Calculated properties

A two-dimensional crystal of beta-OPb (Pbcm, No. 57) (2 layers) was studied in r2SCAN+rVV10, where its computed energy band gap equals 2.83 eV. Measurements on bulk OPb (orthorhombic beta, Pbcm) find a band gap of 2.5 eV.
Sb substituting for Hg in HgBa2CuO4 (P4/mmm) (1 in 4) was studied in MACE-MPA-0 (machine-learned potential), where its substitution energy E$_{sub}$ equals -0.75 eV.
orthorhombic ordered In$_{0.5}$Ga$_{0.5}$N(010) (Pmc2$_1$, No. 26) (17.5 Å film) was studied in PBE+D3, where its E$_{vac}$ − E$_{CBM}$ equals 4.58 eV.
Within DFT (PBEsol), a slab cut parallel to the (11$\bar{2}$0) plane of BInP$_2$ (about 7 Å thick (on the ordered crystal's own axes), with Sb for the outermost P) is found to have a mean distance to the closest neighbouring atom of 2.128 Å, a vertical distance between the top and bottom atoms of 7.360 Å and a substituent–host NN distance in the slab of 2.255 Å.
A two-dimensional crystal of 3R-GaSe (3 layers) was studied in HSE06@PBE, where its E$_{vac}$ − E$_{CBM}$ equals 3.55 eV. As measured, GaSe (phase not stated) has an electron affinity of 3.35 eV.
trigonal F$_6$FeLiRb$_2$(11$\bar{2}$0) (P$\bar{3}$m1, No. 164) (6.1 Å film) was studied in DFT (PBE) (remark: doubtful), where its computed energy band gap equals 1.76 eV.
Within DFT (LDA), orthorhombic ordered W$_{0.2}$Mo$_{0.8}$(010) (Fmmm, No. 69) (4.4 Å film) is found to have a density of states within about 0.2 eV of the Fermi energy of 0.987 states/eV per atom.
The (001) surface of C49 HfSi2 (Cmcm) (7.3 Å film) was studied in PET-OMat-S (machine-learned potential), where its surface formation energy equals 1.52 J/m2.
Within DFT (r2SCAN), a (110) film of Nb (about 12 Å thick, with Ni for the outermost Nb) is found to have a computed energy band gap of 0.00 eV.
Within DFT (PBE), trigonal CGeSiSn(11$\bar{2}$0) (P3m1, No. 156) (5.6 Å film) is found to have a surface formation energy of 0.93 J/m2.
Within DFT (PBE), rock salt AsLa is found to have a lattice constant a of 6.194 Å, a ρ of 5.975 g/cm3, a mean distance to the closest neighbouring atom of 3.097 Å and a shortest interatomic distance of 3.097 Å. Measurements on AsLa (Fm-3m) find a = 6.13 Å (NaCl type (B1)).
Within MACE-MPA-0 (machine-learned potential), a neutral missing oxygen atom (v$_\text{O}$) (next to 2 Nb) in B-Nb$_2$O$_5$ (28-atom cell, O-rich) is found to have a formation energy E$_f$ of 4.16 eV.
WSnTe3Se (C2/m) was studied in DFT (PBEsol), where its mean atomic volume equals 30.1 Å³ per atom.
Within r2SCAN+rVV10, B1 CTa(110) (9.4 Å film) (remark: doubtful: it includes the strain energy of another functional's geometry) is found to have a surface formation energy of 3.68 J/m2. In the lab, CTa (phase not stated) shows a mean surface energy of 1.29 J/m² (1373 K).
Within DFT (r2SCAN), hexagonal BaCu(10$\bar{1}$0) (P6$_3$/mmc, No. 194) (7.7 Å film) is found to have an electron work function of 2.68 eV. In experiments on BaCu (P63/mmc), the work function is 2.5 eV.
Within DFT (r2SCAN), trigonal Pb$_6$SeTe$_5$(10$\bar{1}$0) (P$\bar{3}$m1, No. 164) (3.9 Å film) is found to have a surface formation energy of 0.42 J/m2.
Within DFT (r2SCAN), the (11-20) surface of ScCu2GaO4 (P-3m1) (6.2 Å film) is found to have an E$_{vac}$ − E$_{CBM}$ of 3.16 eV.
Within DFT (PBE), Nb2WMo (Pmm2) is found to have a density of states within about 0.4 eV of the Fermi energy of 0.675 states/eV per atom.
Within PET-OMAD-S (machine-learned potential), hexagonal N$_2$TaZr(11$\bar{2}$0) (P$\bar{6}$m2, No. 187) (4.6 Å film) is found to have a surface formation energy of 2.53 J/m2.
tetragonal ordered Hf$_{0.25}$Zr$_{0.75}$O$_2$ (I$\bar{4}$2m, No. 121) was studied in DFT (PBEsol), where its lattice constant a equals 5.056 Å and its c-axis length equals 10.32 Å.
Aluminum on the silicon site (Al$_\text{Si}$) in tetragonal CaMnSi (P4/nmm, No. 129) (25% Al) was studied in DFT (PBEsol), where its lattice constant a equals 4.068 Å, its c-axis length equals 6.972 Å, its average distance from the dopant site to its 4 nearest neighbors equals 2.488 Å and its lattice volume change on a per-atom basis equals 0.444 %.
Within DFT (PBEsol), the (11-20) surface of wurtzite AgBr (P63mc) (4.4 Å film) is found to have a computed energy band gap of 2.11 eV. Experimentally, bulk AgBr (Fm-3m) has a band gap of 2.8 eV (probably optical gap).
Within DFT (PBEsol), tetragonal As$_2$Pd$_2$Sr (P4/nmm, No. 129) is found to have a lattice constant a of 4.390 Å, a c-axis length of 10.10 Å, a ρ of 7.686 g/cm3, a mean distance to the closest neighbouring atom of 2.675 Å and a shortest interatomic distance of 2.478 Å.
Within MACE-MPA-0+D3(BJ) (machine-learned potential), rhombohedral Cd$_2$Se$_3$TeZn$_2$ (R3m, No. 160) is found to have a formation energy per atom of -0.51 eV atom⁻¹.